Q: What does HISS give for beryllium selenide (P4/nmm, no. 129) (-1% uniaxial strain along [100])?
A: The theoretical band-gap energy is 3.89 eV.
Experimentally, unstrained BeSe (adamantine, F-43m) has a band gap of 4.3 eV (300 K).

Task: estimate the HISS result for PtFe2Mn (R-3m, no. 166) (remark: not the ground state).
Answer: theoretical band-gap energy 0.00 eV

Task: estimate the HSE06 result for ordered ZrIn0.5Al0.5 (Cmmm, no. 65).
Answer: theoretical band-gap energy 0.00 eV

Task: estimate the HSE06 result for ZrSrSeO6 (P312, no. 149) (on the lattice of SrZrTeO6).
Answer: theoretical band-gap energy 3.43 eV

Task: estimate the HSE06 result for ordered Mg0.25Zn0.75O (Pmmm, no. 47).
Answer: theoretical band-gap energy 3.09 eV
In experiments on Mg0.25Zn0.75O (alloy, wurtzite, P63mc), the band gap is 3.8 eV (film, 300 K, optical absorption).

Task: estimate the HSE06 result for lead hafnium oxide (C2/m, no. 12).
Answer: theoretical band-gap energy 3.20 eV
As measured, PbHfO3 (perovskite, Pbam) has a band gap of 3.4 eV (optical measurement).

Q: What does HSE06 give for InSc2YN4 (Cmmm, no. 65) (+1% biaxial strain in the (001) plane, other dimensions held)?
A: The theoretical band-gap energy is 1.84 eV.

Task: estimate the HSE06 result for TaHfSe2Te2 (P-3m1, no. 164).
Answer: theoretical band-gap energy 0.00 eV